DFT results

DFT (LDA) gives Si (space group Ia-3) a volume of 17.8 Å3/atom. As measured, Si (Ia-3) has a volume of 18.26 Å³/atom (diffraction).

DFT-PBEsol gives lanthanum nickel phosphide (La2NiP2) (space group I4/mmm, No. 139) ((100)-plane biaxial strain: +1.5%) (remark: without LO-TO splitting) a highest-frequency Γ mode without LO–TO splitting of 409 cm⁻¹.

PBEsol+DMFT gives MgZrCo (space group Cmcm) (at 3 GPa) a max. long-lived d moment (PM state) of 0.110 μB, a maximum instantaneous local moment of a d shell of 1.407 μB and a quasiparticle mass enhancement of 1.159.

rVV10 predicts that Hf2WS3Te3 (space group P3m1) has a second-order elastic constant C33 of 47.41 GPa, a second-order elastic constant C44 of 12.91 GPa and a ν (Hill average) of 0.242.